Relaxed structures from a DFT study of interstitial Ar in SrBi2Ta2O9 (Cmc21)

They can include metastable forms and reference structures, such as a clean host or a free molecule. Learned potentials proposed many of the starting structures, and made any amorphous part.

A periodic cell (ArBi36O162Sr18Ta36), relaxed in r2SCAN with forces of up to 0.10 eV/Å left:
253
Lattice="12.5713 8.3291 0 12.5713 -8.3291 0 0 0 -16.6749" pbc="T T T"
Bi 17.588 -1.28 -16.255
Bi 7.551 -1.219 -16.303
Bi 20.11 1.536 -16.315
Bi 5.045 1.558 -16.298
Bi 7.553 4.342 -16.331
Bi 17.583 4.33 -16.288
O 10.433 -2.704 -15.513
O 14.671 -2.675 -15.537
O 2.113 0.094 -15.527
O 22.999 0.066 -15.496
O 10.482 2.838 -15.511
O 14.685 2.868 -15.519
O 10.835 -5.515 -15.397
O 14.265 -5.495 -15.379
O 10.907 0.05 -15.407
O 14.235 0.063 -15.379
O 10.867 5.598 -15.396
O 14.272 5.611 -15.376
O 6.302 -2.697 -15.11
O 18.86 -2.705 -15.1
O 6.277 0.082 -15.096
O 18.865 0.078 -15.099
O 6.32 2.855 -15.107
O 18.837 2.851 -15.089
O 12.564 -7.183 -14.076
O 12.562 -1.651 -14.069
O 8.627 -0.986 -14.124
O 16.515 -1.034 -14.119
O 3.955 1.77 -14.1
O 21.181 1.771 -14.065
O 12.574 3.913 -14.066
O 8.624 4.531 -14.117
O 16.523 4.553 -14.08
Ta 14.675 -6.931 -14.015
Sr 12.555 -4.173 -13.999
Ta 10.476 -1.381 -14.014
Ta 14.663 -1.386 -14.011
Sr 12.56 1.398 -13.961
Ta 23.029 1.395 -14.005
Ta 10.469 4.17 -14.011
Ta 14.672 4.18 -13.996
Sr 12.566 6.953 -13.991
Bi 7.552 -4.342 -13.569
Bi 17.629 1.226 -13.567
Bi 17.616 -4.357 -13.53
Bi 5.036 -1.556 -13.534
Bi 20.138 -1.569 -13.531
Bi 7.555 1.213 -13.534
O 14.697 -2.868 -12.755
O 2.12 -0.087 -12.751
O 10.436 -2.852 -12.733
O 23.024 -0.096 -12.742
O 10.44 2.688 -12.735
O 14.701 2.686 -12.741
O 10.87 -5.611 -12.615
O 14.274 -5.617 -12.617
O 10.871 -0.059 -12.616
O 14.277 -0.065 -12.611
O 10.878 5.487 -12.616
O 14.273 5.489 -12.609
O 18.877 -0.103 -12.373
O 18.853 2.695 -12.386
O 6.322 -2.852 -12.34
O 18.875 -2.884 -12.334
O 6.282 -0.091 -12.325
O 6.306 2.674 -12.327
O 8.634 -4.569 -11.314
O 16.528 -4.552 -11.33
O 12.573 -3.922 -11.337
O 3.957 -1.779 -11.346
O 21.204 -1.775 -11.32
O 8.627 0.978 -11.307
O 16.532 0.981 -11.267
O 12.568 1.632 -11.313
O 12.589 7.177 -11.32
Sr 12.589 -6.957 -11.225
Ta 10.484 -4.179 -11.233
Ta 14.669 -4.186 -11.24
Sr 12.578 -1.4 -11.206
Ta 10.477 1.374 -11.227
Ta 14.684 1.366 -11.23
Sr 12.583 4.149 -11.201
Ta 10.484 6.918 -11.236
Ta 14.674 6.929 -11.232
Bi 17.608 -1.285 -10.846
Bi 7.545 -1.212 -10.775
Bi 5.026 1.58 -10.757
Bi 20.172 1.573 -10.833
Bi 17.576 4.348 -10.814
Bi 7.564 4.34 -10.713
O 14.644 -2.707 -9.978
O 2.149 0.084 -9.971
O 23.099 0.079 -9.99
O 10.464 2.849 -9.953
O 14.701 2.846 -9.962
O 10.929 -5.499 -9.852
O 10.498 -2.701 -9.945
O 14.282 -5.491 -9.842
O 10.892 0.054 -9.833
O 14.257 0.067 -9.832
O 10.888 5.599 -9.834
O 14.268 5.613 -9.846
O 18.798 2.791 -9.682
O 6.275 -2.695 -9.569
O 18.844 -2.691 -9.55
O 18.887 0.061 -9.639
O 6.259 0.059 -9.543
O 6.309 2.845 -9.542
O 16.522 -1.059 -8.725
O 21.24 1.735 -8.705
O 16.52 4.581 -8.643
O 12.614 -7.169 -8.546
Ta 10.501 -6.932 -8.491
Ta 14.668 -6.929 -8.452
O 12.613 -1.584 -8.497
Ta 10.479 -1.363 -8.456
Ta 14.686 -1.385 -8.466
O 8.633 -1.024 -8.527
O 3.959 1.798 -8.549
O 12.604 3.914 -8.526
Ta 10.48 4.176 -8.45
Ta 14.688 4.18 -8.453
O 8.634 4.527 -8.534
Sr 12.581 -4.138 -8.422
Bi 17.516 1.228 -8.373
Sr 12.61 1.393 -8.413
Sr 12.585 6.954 -8.436
Bi 17.555 -4.375 -7.953
Bi 7.417 -4.262 -7.982
Bi 5.022 -1.501 -8.042
Bi 7.528 1.231 -7.972
Bi 19.989 -1.516 -7.945
O 14.707 -2.864 -7.198
O 10.562 -2.819 -7.173
O 2.146 -0.083 -7.198
O 23.156 -0.138 -7.24
O 10.522 2.7 -7.168
O 14.746 2.7 -7.172
O 10.867 -5.585 -7.086
O 10.893 -0.038 -7.061
O 18.515 2.827 -7.084
O 10.918 5.474 -7.051
O 14.326 5.492 -7.052
O 14.283 -5.616 -7.049
O 14.445 -0.05 -7.031
O 18.58 -0.132 -6.905
O 6.263 -2.76 -6.786
O 6.245 -0.053 -6.78
O 6.295 2.695 -6.767
O 18.797 -2.867 -6.716
O 8.566 -4.281 -5.886
Ar 21.398 1.229 -5.868
O 16.526 -4.509 -5.776
O 21.231 -1.804 -5.762
O 8.628 1.069 -5.783
O 12.603 7.195 -5.786
Ta 10.403 -4.156 -5.699
Ta 14.646 -4.179 -5.665
O 12.59 -3.943 -5.721
O 3.937 -1.678 -5.678
Sr 12.591 -1.4 -5.661
Ta 10.472 1.364 -5.677
O 12.654 1.596 -5.734
Sr 12.595 4.124 -5.664
Ta 10.49 6.894 -5.68
Ta 14.605 6.959 -5.656
Sr 12.547 -6.923 -5.622
Ta 14.72 1.397 -5.641
O 16.622 1.167 -5.513
Bi 7.499 -1.242 -5.224
Bi 5.005 1.533 -5.162
Bi 18.818 1.564 -5.242
Bi 7.541 4.258 -5.214
Bi 17.469 -1.515 -5.116
Bi 17.349 4.622 -5.122
O 10.473 -2.714 -4.388
O 14.689 -2.671 -4.428
O 2.074 0.113 -4.411
O 10.53 2.824 -4.385
O 14.681 2.905 -4.396
O 10.768 -5.521 -4.3
O 14.303 -5.478 -4.257
O 10.874 0.037 -4.296
O 23.168 -0.027 -4.306
O 14.329 0.061 -4.254
O 10.931 5.557 -4.305
O 14.196 5.626 -4.284
O 18.795 -2.834 -3.989
O 6.248 -2.605 -4.004
O 6.278 0.113 -4.002
O 6.312 2.816 -3.983
O 18.705 -0.215 -3.885
O 18.357 3.045 -3.672
O 8.624 4.501 -3.056
O 12.553 -1.631 -2.974
O 8.614 -1.002 -2.995
O 3.951 1.738 -2.994
O 16.403 4.801 -3.021
O 12.599 -7.116 -2.931
Ta 14.642 -6.931 -2.872
Sr 12.527 -4.188 -2.876
Ta 10.451 -1.387 -2.9
Ta 14.631 -1.402 -2.87
O 16.497 -1.197 -2.882
Sr 12.561 1.376 -2.889
Ta 22.938 1.407 -2.888
O 12.584 3.893 -2.908
Ta 10.459 4.176 -2.898
Ta 14.602 4.196 -2.862
Sr 12.522 7.005 -2.858
O 21.126 1.704 -2.818
Bi 20.02 -1.538 -2.453
Bi 7.388 -4.416 -2.434
Bi 17.583 -4.383 -2.396
Bi 4.983 -1.504 -2.353
Bi 7.533 1.202 -2.443
Bi 17.436 1.141 -2.172
O 14.587 -2.895 -1.622
O 10.452 -2.842 -1.604
O 2.111 -0.11 -1.635
O 23.047 -0.057 -1.579
O 10.439 2.702 -1.609
O 14.799 2.691 -1.629
O 10.844 -5.596 -1.513
O 14.301 -5.619 -1.467
O 14.27 -0.058 -1.492
O 10.873 -0.047 -1.508
O 10.849 5.508 -1.514
O 14.207 5.494 -1.459
O 6.242 -2.893 -1.221
O 18.823 -2.889 -1.218
O 6.292 -0.078 -1.182
O 6.305 2.672 -1.21
O 18.873 -0.118 -1.143
O 18.762 2.633 -1.098
O 8.585 -4.559 -0.188
O 16.519 -4.526 -0.182
O 3.93 -1.77 -0.209
O 21.176 -1.78 -0.173
O 8.62 0.994 -0.157
O 12.598 1.658 -0.219
Sr 12.537 -6.939 -0.102
Ta 10.428 -4.192 -0.119
Ta 14.661 -4.186 -0.103
O 12.545 -3.959 -0.147
Sr 12.553 -1.438 -0.096
Ta 23.012 -1.395 -0.111
O 16.493 0.958 -0.131
Ta 10.45 1.363 -0.119
Ta 14.607 1.385 -0.088
Sr 12.533 4.174 -0.066
Ta 14.643 6.929 -0.104
O 12.561 7.189 -0.147

A periodic cell (ArBi36O162Sr18Ta36, charge +2), relaxed in r2SCAN:
253
Lattice="12.5713 8.3291 0 12.5713 -8.3291 0 0 0 -16.6749" pbc="T T T"
Bi 17.654 -1.205 -16.546
Bi 5.073 1.529 -16.532
Bi 20.126 1.779 -16.534
Bi 7.579 -1.142 -16.309
Bi 7.55 4.461 -16.259
Bi 17.574 4.455 -16.32
O 10.459 -2.697 -15.494
O 14.717 -2.695 -15.49
O 23.068 0.035 -15.488
O 2.041 0.09 -15.521
O 10.543 2.841 -15.51
O 14.681 2.866 -15.516
O 10.753 -5.515 -15.397
O 14.265 -5.488 -15.38
O 10.855 0.06 -15.411
O 14.255 0.068 -15.419
O 10.864 5.598 -15.411
O 14.281 5.625 -15.405
O 18.84 0.285 -15.3
O 18.95 -2.403 -15.235
O 6.227 2.869 -15.199
O 6.314 -2.628 -15.092
O 6.264 0.145 -15.149
O 18.892 2.967 -15.144
O 16.521 -0.69 -14.329
O 8.611 4.417 -14.228
O 12.511 -7.188 -14.077
O 12.573 -1.581 -14.121
O 8.606 -1.019 -14.137
O 21.115 1.454 -14.136
O 3.891 1.669 -14.051
O 12.59 3.969 -14.051
O 16.534 4.574 -14.132
Ta 14.554 -6.957 -14.008
Ta 10.469 -6.922 -14.005
Sr 12.505 -4.126 -14.006
Ta 14.609 -1.381 -13.996
Ta 10.453 -1.335 -14.017
Bi 20.284 -0.711 -14.049
Sr 12.557 1.435 -14.016
Ta 10.445 4.19 -14.021
Ta 14.676 4.202 -14.016
Sr 12.535 6.914 -13.972
Bi 17.241 -4.694 -13.738
Bi 7.491 -4.15 -13.556
Bi 7.468 1.333 -13.59
Bi 17.614 1.477 -13.591
Bi 5.004 -1.457 -13.529
O 16.471 -1.75 -13.318
O 2.05 -0.09 -12.75
O 14.341 -2.89 -12.705
O 10.477 -2.822 -12.727
O 22.979 -0.078 -12.712
O 10.483 2.714 -12.733
O 14.732 2.709 -12.747
O 10.774 -5.592 -12.627
O 14.189 -5.624 -12.627
O 10.86 -0.028 -12.615
O 14.253 -0.026 -12.633
O 18.915 0.058 -12.558
O 10.788 5.512 -12.608
O 14.3 5.505 -12.609
Ar 19.005 -2.825 -12.537
O 6.143 2.677 -12.464
O 6.304 -2.765 -12.353
O 6.265 -0.033 -12.34
O 18.828 2.841 -12.338
O 16.447 -4.538 -11.49
O 3.948 -1.697 -11.352
O 8.573 -4.476 -11.28
O 16.533 1 -11.328
O 8.6 1.078 -11.302
O 12.594 1.667 -11.286
O 12.572 7.169 -11.301
Sr 12.524 -6.94 -11.159
Ta 14.608 -4.163 -11.249
Ta 10.442 -4.134 -11.207
O 12.493 -3.986 -11.197
Sr 12.551 -1.405 -11.221
Ta 22.989 -1.402 -11.199
Ta 10.443 1.405 -11.233
Ta 14.634 1.409 -11.241
Sr 12.565 4.192 -11.244
Ta 14.645 6.945 -11.218
O 21.193 -1.802 -11.034
Bi 7.551 -1.143 -10.767
Bi 5.043 1.589 -10.756
Bi 17.473 -0.976 -10.652
Bi 20.15 1.714 -10.722
Bi 17.599 4.426 -10.746
Bi 7.816 4.315 -10.374
O 10.429 -2.653 -9.955
O 14.698 -2.702 -9.964
O 10.425 2.896 -9.961
O 14.711 2.872 -9.956
O 2.083 0.092 -9.948
O 14.274 0.058 -9.865
O 23.065 0.098 -9.942
O 10.787 -5.485 -9.828
O 14.272 -5.498 -9.838
O 10.874 0.085 -9.838
O 10.921 5.603 -9.812
O 14.278 5.608 -9.833
O 6.307 -2.611 -9.563
O 6.28 0.131 -9.552
O 18.881 -2.71 -9.504
O 18.878 0.194 -9.541
O 6.324 2.866 -9.52
O 18.832 2.955 -9.542
O 16.508 -0.952 -8.635
O 21.162 1.784 -8.562
O 12.55 -7.126 -8.498
Ta 14.688 -6.892 -8.452
O 12.594 -1.618 -8.541
Ta 14.632 -1.37 -8.458
O 8.614 -0.969 -8.529
O 3.959 1.781 -8.538
O 12.587 3.899 -8.517
O 16.552 4.577 -8.537
Ta 10.452 -6.91 -8.441
Sr 12.552 -4.165 -8.43
Ta 10.452 -1.337 -8.449
Sr 12.596 1.387 -8.429
Ta 10.609 4.19 -8.413
Ta 14.717 4.202 -8.448
O 8.668 4.527 -8.43
Sr 12.587 7.014 -8.431
Bi 7.547 -4.251 -7.963
Bi 17.619 -4.26 -7.982
Bi 5.032 -1.488 -7.979
Bi 20.081 -1.447 -7.995
Bi 7.541 1.255 -7.971
Bi 17.593 1.345 -7.931
O 10.464 -2.828 -7.189
O 14.712 -2.828 -7.178
O 2.104 -0.056 -7.185
O 23.009 -0.066 -7.174
O 10.504 2.695 -7.176
O 14.715 2.718 -7.185
O 14.285 -5.578 -7.055
O 10.896 -0.04 -7.055
O 14.295 -0.04 -7.067
O 14.267 5.513 -7.067
O 10.838 -5.586 -7.048
O 10.913 5.515 -7.038
O 6.296 -2.805 -6.783
O 18.828 -2.791 -6.774
O 6.266 -0.032 -6.775
O 18.85 -0.03 -6.796
O 6.312 2.749 -6.78
O 18.845 2.758 -6.775
O 8.609 -4.486 -5.761
O 3.95 -1.738 -5.78
O 21.195 -1.75 -5.765
O 8.635 1.022 -5.756
O 16.539 1.051 -5.779
Sr 12.57 -6.916 -5.655
O 16.534 -4.513 -5.745
Ta 14.683 -4.156 -5.67
Ta 10.47 -4.144 -5.674
O 12.572 -3.901 -5.75
Ta 2.094 -1.368 -5.676
Ta 23.04 -1.372 -5.663
Ta 10.485 1.391 -5.668
Ta 14.676 1.4 -5.669
O 12.599 1.645 -5.741
O 12.574 7.219 -5.739
Sr 12.586 -1.381 -5.64
Sr 12.599 4.175 -5.613
Bi 7.56 4.394 -5.256
Bi 7.557 -1.156 -5.205
Bi 17.595 -1.169 -5.224
Bi 5.026 1.622 -5.221
Bi 20.125 1.626 -5.19
Bi 17.566 4.407 -5.22
O 10.463 -2.671 -4.4
O 14.688 -2.682 -4.392
O 2.116 0.102 -4.398
O 23.022 0.1 -4.39
O 10.473 2.871 -4.405
O 14.704 2.88 -4.404
O 10.865 -5.471 -4.282
O 14.271 -5.475 -4.282
O 10.895 0.075 -4.281
O 14.299 0.072 -4.284
O 10.88 5.63 -4.281
O 14.275 5.633 -4.288
O 18.848 -2.651 -4.035
O 6.287 -2.639 -4.001
O 6.278 0.138 -4.005
O 18.876 0.125 -4.033
O 6.315 2.913 -4.024
O 18.835 2.93 -4.022
O 12.568 -7.149 -2.958
O 12.576 -1.606 -2.971
O 8.623 -0.978 -3.012
O 16.533 -0.98 -2.974
O 3.95 1.802 -2.995
O 21.181 1.81 -3
O 12.577 3.951 -2.969
O 8.623 4.585 -3.024
O 16.526 4.603 -3.005
Ta 10.461 -6.892 -2.9
Ta 14.673 -6.9 -2.899
Sr 12.573 -4.13 -2.878
Ta 14.679 -1.354 -2.891
Ta 10.478 -1.342 -2.903
Sr 12.586 1.424 -2.866
Ta 10.465 4.201 -2.905
Ta 14.677 4.202 -2.892
Sr 12.575 6.978 -2.886
Bi 17.614 -4.285 -2.498
Bi 7.5 -4.198 -2.512
Bi 20.129 -1.521 -2.515
Bi 7.561 1.271 -2.48
Bi 17.564 1.27 -2.478
Bi 5.005 -1.504 -2.442
O 10.47 -2.817 -1.615
O 14.66 -2.827 -1.599
O 2.123 -0.046 -1.62
O 23.033 -0.033 -1.608
O 10.442 2.724 -1.627
O 14.681 2.733 -1.627
O 10.857 -5.573 -1.5
O 14.263 -5.58 -1.497
O 10.869 -0.03 -1.51
O 14.275 -0.033 -1.515
O 10.868 5.515 -1.511
O 14.282 5.526 -1.506
O 18.822 -2.781 -1.307
O 18.904 -0.005 -1.312
O 6.283 2.705 -1.304
O 18.797 2.793 -1.293
O 6.29 -2.782 -1.243
O 6.274 -0.012 -1.237
O 16.524 1.059 -0.298
O 8.59 -4.453 -0.248
O 16.521 -4.527 -0.207
O 3.958 -1.714 -0.203
O 21.194 -1.712 -0.215
O 8.619 1.03 -0.209
O 12.578 1.639 -0.219
O 12.575 7.186 -0.214
Sr 12.547 -6.935 -0.132
Ta 14.681 -4.167 -0.114
Ta 10.463 -4.132 -0.132
O 12.548 -3.927 -0.135
Ta 2.085 -1.382 -0.127
Sr 12.573 -1.372 -0.108
Ta 10.472 1.402 -0.128
Ta 14.672 1.386 -0.115
Sr 12.578 4.16 -0.098
Ta 10.485 6.94 -0.135

A periodic cell (ArBi36O162Sr18Ta36, charge +1, atomic moments summing to 0.9 μB), relaxed in r2SCAN:
253
Lattice="12.5713 8.3291 0 12.5713 -8.3291 0 0 0 -16.6749" pbc="T T T"
Bi 7.545 -1.234 -16.304
Bi 5.035 1.535 -16.292
Bi 20.117 1.531 -16.304
Bi 7.545 4.3 -16.306
Bi 17.59 4.332 -16.296
Bi 17.588 -1.296 -16.242
O 10.424 -2.706 -15.51
O 14.674 -2.675 -15.534
O 2.109 0.092 -15.525
O 22.989 0.06 -15.495
O 10.476 2.836 -15.507
O 14.682 2.872 -15.518
O 10.832 -5.513 -15.399
O 14.258 -5.494 -15.376
O 10.897 0.048 -15.404
O 14.243 0.065 -15.376
O 10.847 5.596 -15.397
O 14.265 5.611 -15.375
O 6.302 -2.7 -15.103
O 18.864 -2.711 -15.092
O 6.271 0.071 -15.094
O 18.863 0.076 -15.108
O 6.307 2.843 -15.099
O 18.839 2.851 -15.105
O 12.555 -7.185 -14.08
O 12.564 -1.644 -14.069
O 8.621 -0.991 -14.108
O 16.517 -1.035 -14.114
O 3.948 1.771 -14.093
O 21.174 1.764 -14.093
O 12.567 3.917 -14.067
O 8.616 4.521 -14.104
O 16.52 4.554 -14.082
Ta 14.666 -6.932 -14.009
Sr 12.55 -4.168 -13.993
Ta 10.469 -1.378 -14.009
Ta 14.661 -1.386 -14.005
Sr 12.557 1.398 -13.959
Ta 23.026 1.396 -14.002
Ta 10.467 4.169 -14.004
Ta 14.671 4.182 -13.991
Sr 12.56 6.949 -13.985
Bi 7.544 -4.341 -13.564
Bi 17.626 1.216 -13.565
Bi 17.603 -4.373 -13.52
Bi 5.027 -1.563 -13.533
Bi 20.147 -1.578 -13.525
Bi 7.552 1.201 -13.526
O 14.692 -2.87 -12.754
O 10.439 -2.85 -12.729
O 2.11 -0.088 -12.747
O 23.015 -0.086 -12.731
O 10.439 2.692 -12.727
O 14.694 2.686 -12.741
O 10.859 -5.608 -12.616
O 14.264 -5.618 -12.613
O 10.864 -0.054 -12.615
O 14.282 -0.062 -12.606
O 10.87 5.492 -12.617
O 14.267 5.489 -12.604
O 18.868 -0.121 -12.384
O 18.85 2.687 -12.384
O 6.315 -2.858 -12.337
O 18.875 -2.89 -12.324
O 6.273 -0.096 -12.32
O 6.306 2.673 -12.318
O 8.627 -4.565 -11.313
O 16.523 -4.551 -11.33
O 12.567 -3.923 -11.327
O 3.948 -1.778 -11.334
O 21.197 -1.781 -11.323
O 8.617 0.98 -11.309
O 12.56 1.635 -11.304
O 12.577 7.179 -11.315
Sr 12.576 -6.955 -11.217
Ta 10.478 -4.176 -11.229
Ta 14.663 -4.186 -11.236
Sr 12.57 -1.398 -11.208
O 16.529 0.994 -11.238
Ta 10.465 1.376 -11.223
Ta 14.676 1.37 -11.227
Sr 12.572 4.152 -11.198
Ta 10.476 6.919 -11.23
Ta 14.665 6.93 -11.228
Bi 17.611 -1.315 -10.874
Bi 7.539 -1.218 -10.776
Bi 5.025 1.572 -10.754
Bi 20.173 1.584 -10.827
Bi 17.569 4.347 -10.809
Bi 7.563 4.326 -10.717
O 14.651 -2.702 -9.98
O 2.132 0.086 -9.966
O 23.08 0.07 -9.967
O 14.684 2.853 -9.959
O 10.481 -2.7 -9.943
O 10.438 2.85 -9.941
O 10.915 -5.498 -9.848
O 14.277 -5.49 -9.836
O 10.877 0.053 -9.833
O 14.244 0.074 -9.831
O 10.879 5.599 -9.836
O 14.256 5.617 -9.836
O 18.873 0.05 -9.674
O 18.797 2.797 -9.668
O 6.271 -2.694 -9.571
O 18.837 -2.699 -9.555
O 6.256 0.056 -9.542
O 6.307 2.842 -9.536
O 16.508 -1.021 -8.726
O 21.223 1.754 -8.689
O 16.513 4.574 -8.621
O 12.598 -7.161 -8.527
Ta 10.484 -6.925 -8.482
Ta 14.665 -6.928 -8.451
O 12.606 -1.587 -8.511
Ta 10.467 -1.36 -8.453
Ta 14.664 -1.385 -8.468
O 8.619 -1.032 -8.516
Bi 17.464 1.175 -8.472
O 3.956 1.79 -8.541
O 12.577 3.922 -8.521
O 8.626 4.584 -8.517
Sr 12.573 -4.141 -8.418
Sr 12.586 1.402 -8.428
Ta 10.476 4.184 -8.443
Ta 14.679 4.186 -8.45
Sr 12.571 6.963 -8.432
Bi 5.017 -1.496 -8.056
Bi 17.555 -4.385 -7.952
Bi 7.443 -4.258 -7.979
Bi 7.519 1.222 -7.965
Bi 20.023 -1.567 -7.944
O 14.704 -2.86 -7.199
O 10.572 -2.811 -7.171
O 2.131 -0.083 -7.194
O 23.116 -0.104 -7.204
O 10.485 2.712 -7.157
O 14.709 2.703 -7.175
O 10.842 -5.584 -7.074
O 10.881 -0.028 -7.062
O 18.529 2.801 -7.062
O 10.91 5.493 -7.052
O 14.289 -5.613 -7.045
O 14.398 -0.05 -7.037
O 14.308 5.495 -7.046
O 18.565 -0.084 -6.94
O 6.249 -2.775 -6.8
O 6.233 -0.061 -6.776
O 6.293 2.693 -6.753
O 18.8 -2.87 -6.721
O 8.566 -4.247 -5.9
O 16.532 -4.481 -5.755
O 21.215 -1.809 -5.782
O 8.607 1.052 -5.771
Ar 21.278 1.259 -5.816
O 12.592 7.195 -5.768
Ta 14.645 -4.182 -5.665
Ta 10.405 -4.148 -5.695
O 12.584 -3.951 -5.72
O 3.933 -1.686 -5.687
Sr 12.57 -1.41 -5.661
Ta 10.444 1.367 -5.673
O 12.619 1.613 -5.736
Sr 12.579 4.145 -5.657
Ta 10.473 6.905 -5.672
Ta 14.601 6.964 -5.657
Sr 12.537 -6.918 -5.624
Ta 14.643 1.399 -5.65
O 16.554 1.146 -5.537
Bi 18.659 1.487 -5.347
Bi 7.495 -1.248 -5.221
Bi 5.006 1.524 -5.151
Bi 7.53 4.257 -5.199
Bi 17.357 4.629 -5.161
Bi 17.41 -1.59 -5.067
O 10.478 -2.703 -4.386
O 14.678 -2.666 -4.435
O 2.078 0.113 -4.408
O 10.496 2.829 -4.381
O 14.646 2.901 -4.399
O 10.75 -5.512 -4.294
O 14.308 -5.476 -4.254
O 10.871 0.044 -4.291
O 23.132 -0.011 -4.31
O 14.289 0.063 -4.253
O 10.91 5.567 -4.299
O 14.216 5.628 -4.275
O 18.779 -2.839 -3.965
O 6.24 -2.621 -4.015
O 18.706 -0.176 -3.988
O 6.269 0.099 -3.994
O 6.311 2.809 -3.967
O 18.453 2.963 -3.795
O 12.558 -1.635 -2.962
O 8.605 -1.012 -2.995
O 3.949 1.735 -2.974
O 8.619 4.535 -3.02
O 16.437 4.716 -3.019
O 12.591 -7.119 -2.946
Ta 14.64 -6.932 -2.87
Sr 12.533 -4.187 -2.878
Ta 10.442 -1.381 -2.897
Ta 14.606 -1.402 -2.869
O 16.497 -1.202 -2.946
Sr 12.551 1.387 -2.872
Ta 22.955 1.411 -2.877
O 12.572 3.904 -2.915
Ta 10.462 4.177 -2.891
Ta 14.612 4.191 -2.867
Sr 12.527 7.001 -2.861
O 21.146 1.735 -2.746
Bi 7.46 -4.462 -2.418
Bi 17.576 -4.402 -2.373
Bi 20.081 -1.593 -2.377
Bi 5.004 -1.534 -2.359
Bi 7.53 1.195 -2.434
Bi 17.444 1.138 -2.17
O 14.606 -2.893 -1.622
O 10.452 -2.842 -1.608
O 2.095 -0.106 -1.626
O 23.068 -0.06 -1.582
O 10.439 2.702 -1.605
O 14.77 2.687 -1.628
O 10.88 -5.592 -1.508
O 14.289 -5.616 -1.466
O 14.288 -0.061 -1.49
O 10.867 -0.047 -1.506
O 10.862 5.506 -1.512
O 14.223 5.493 -1.464
O 6.268 -2.899 -1.212
O 18.832 -2.915 -1.194
O 6.287 -0.094 -1.184
O 18.856 -0.143 -1.163
O 6.304 2.655 -1.19
O 18.759 2.634 -1.135
O 21.18 -1.775 -0.255
O 8.595 -4.568 -0.247
O 16.516 -4.538 -0.17
O 3.935 -1.772 -0.192
O 8.613 0.998 -0.162
O 12.595 1.646 -0.214
Sr 12.545 -6.946 -0.097
Ta 10.446 -4.189 -0.12
Ta 14.66 -4.186 -0.098
O 12.545 -3.942 -0.145
Sr 12.553 -1.425 -0.088
Ta 23.031 -1.395 -0.111
O 16.498 0.972 -0.145
Ta 10.442 1.363 -0.113
Ta 14.608 1.389 -0.08
Sr 12.538 4.171 -0.065
Ta 14.652 6.925 -0.1
O 12.554 7.18 -0.145

A periodic cell (ArBi16O72Sr8Ta16), relaxed in r2SCAN with forces of up to 0.16 eV/Å left:
113
Lattice="0 0 -11.1166 0 11.1055 -5.5583 12.5713 -2.7764 0" pbc="T T T"
O 10.463 8.407 -15.518
O 6.313 8.406 -15.101
O 3.663 7.834 -14.637
O 12.551 3.938 -14.195
O 8.649 4.515 -14.171
Ta 1.972 7.038 -14.148
Ta 10.483 4.174 -14.031
Sr 12.542 6.995 -13.977
Bi 7.581 6.737 -13.514
Bi 5.088 9.552 -13.549
O 1.792 5.468 -12.75
Ar 4.204 6.263 -12.799
O 10.484 8.216 -12.751
O 10.514 2.685 -12.748
O 1.713 8.269 -12.651
O 1.679 2.708 -12.648
O 10.892 5.471 -12.632
O 6.513 5.232 -12.4
O 6.408 2.557 -12.297
O 6.316 8.193 -12.329
O 3.925 3.729 -11.405
O 8.656 0.96 -11.347
Ta 2.103 4.161 -11.286
O 8.652 6.536 -11.303
O 3.98 9.346 -11.297
O 0.018 9.93 -11.299
Sr 0.023 1.415 -11.193
Ta 10.498 1.374 -11.22
O 12.548 1.566 -11.166
Sr 0.038 6.898 -11.231
Ta 10.495 6.916 -11.23
Ta 2.134 9.695 -11.245
Bi 7.626 4.312 -10.76
Bi 7.589 -1.266 -10.738
Bi 5.072 1.534 -10.736
Bi 5.146 7.236 -10.397
O 10.409 2.854 -9.963
O 2.211 5.619 -9.969
O 10.475 8.389 -9.97
O 2.1 0.025 -9.943
O 1.747 2.803 -9.863
O 10.892 5.571 -9.851
O 1.744 8.344 -9.863
O 10.826 0.03 -9.826
O 6.319 0.068 -9.551
O 6.326 2.858 -9.567
O 6.383 5.614 -9.512
O 6.482 8.506 -9.402
O 3.987 1.722 -8.555
O 0.043 6.659 -8.555
O 8.623 -1.03 -8.472
O 0.015 1.161 -8.523
Ta 2.134 1.399 -8.472
Ta 10.489 4.171 -8.454
Ta 2.105 6.936 -8.457
Sr 0.028 9.719 -8.47
Ta 10.474 -1.38 -8.441
Sr 0.033 4.129 -8.445
O 8.657 4.543 -8.428
O 3.98 7.342 -8.423
Bi 7.608 1.209 -7.996
Bi 5.099 4.002 -7.99
Bi 7.665 6.754 -7.89
Bi 5.092 9.628 -7.904
O 2.124 -0.083 -7.177
O 10.538 2.678 -7.188
O 2.127 5.463 -7.175
O 10.375 8.236 -7.212
O 10.911 -0.072 -7.06
O 1.744 2.713 -7.071
O 10.915 5.502 -7.08
O 1.672 8.266 -7.082
O 6.334 -0.055 -6.755
O 6.348 2.669 -6.808
O 6.314 5.454 -6.792
O 6.363 8.272 -6.724
O 8.664 0.983 -5.789
O 4 3.772 -5.793
O 8.646 6.543 -5.766
O 12.531 7.267 -5.83
O 3.923 9.377 -5.848
Sr 0.043 1.362 -5.664
Ta 10.518 1.356 -5.678
Ta 2.164 4.129 -5.684
Sr 12.525 4.106 -5.731
O 0.044 4.376 -5.715
Ta 10.52 6.939 -5.679
Ta 2.072 9.704 -5.707
Bi 5.144 1.48 -5.28
Bi 7.66 -1.182 -5.194
Bi 7.583 4.374 -5.206
Bi 5.025 7.143 -5.247
O 2.103 0.047 -4.393
O 10.471 2.826 -4.409
O 2.19 5.596 -4.378
O 1.403 8.393 -4.387
O 10.904 0.027 -4.309
O 1.761 2.795 -4.292
O 10.871 5.608 -4.304
O 6.418 2.779 -4.053
O 6.351 0.088 -4.012
O 6.266 5.651 -3.999
O 12.569 -1.649 -2.977
O 8.677 -0.961 -3.033
Ta 10.53 -1.388 -2.892
Ta 2.14 1.389 -2.903
O 3.999 1.661 -2.939
Sr 0.016 4.167 -2.908
Bi 5.193 3.749 -2.475
Bi 7.685 1.141 -2.413
O 2.081 -0.084 -1.626
O 10.904 -0.059 -1.51
O 6.37 -0.125 -1.205
